Calculated properties

[r2SCAN+rVV10] ScTaN2 (P63/mmc): volume per atom = 10.7 Å³ per atom
[r2SCAN+rVV10] NaAlI4 (I-4): volume per atom = 43.5 Å³ per atom [measured: NaAlI4 (Pnma): volume 41.29 Å³/atom (diffraction)]
[r2SCAN+rVV10] AuBr3 (P21/c): volume per atom = 30.1 Å³ per atom
[r2SCAN+rVV10] orthorhombic silicon dibromide (SiBr2) (#62): volume per atom = 30.9 Å³ per atom [measured: SiBr2 (C2/c): volume 34.42 Å³/atom (250 K, diffraction)]
[DFT-r2SCAN] monoclinic P3Pa (#12): volume per atom = 19.2 Å³ per atom
[r2SCAN+rVV10] rhombohedral AuCsZn2 (#160): volume per atom = 28.6 Å³ per atom
[r2SCAN+rVV10] triclinic BBeCu3F12Li (#1): volume per atom = 10.8 Å³ per atom
[r2SCAN+rVV10] Cs3LaI4Br2 (P-4): volume per atom = 45.3 Å³ per atom
[DFT-r2SCAN] orthorhombic Br4Li7N (#44): volume per atom = 18.9 Å³ per atom
[r2SCAN+D4] monoclinic ClF5H2 (#8): volume per atom = 13.1 Å³ per atom
[DFT-r2SCAN] tetragonal BaN3Nd3O (#123): volume per atom = 18.2 Å³ per atom
[DFT-PBE] orthorhombic BeNbZn (#74): volume per atom = 13.3 Å³ per atom
[r2SCAN+rVV10] tetragonal AuBr2K (#140): volume per atom = 30.8 Å³ per atom
[DFT-PBEsol] LaGe3 (R-3m): volume per atom = 21.0 Å³ per atom
[DFT-r2SCAN] tetragonal BrClCsF (#99): volume per atom = 32.2 Å³ per atom
[DFT-r2SCAN] marcasite-type iron diselenide: volume per atom = 16.4 Å³ per atom [measured: volume 16.52 Å³/atom (198 K, diffraction)]
[r2SCAN+rVV10] hexagonal BeSiZr (#187): volume per atom = 14.5 Å³ per atom
[r2SCAN+rVV10] ZrNI (P21/c): volume per atom = 24.4 Å³ per atom
[DFT-r2SCAN] LaNiHg2 (Cmcm): volume per atom = 21.5 Å³ per atom
[r2SCAN+rVV10] monoclinic IInS4Sb2 (#12): volume per atom = 25.5 Å³ per atom
[DFT-r2SCAN] tetragonal BePt2Si3 (#115): volume per atom = 15.0 Å³ per atom
[DFT-HSE06] TlCuO (P21/m): volume per atom = 22.2 Å³ per atom
[DFT-r2SCAN] trigonal OsZr2 (#164): volume per atom = 18.9 Å³ per atom
[r2SCAN+rVV10] Hg2Mo3Te3 (Cmcm): volume per atom = 27.1 Å³ per atom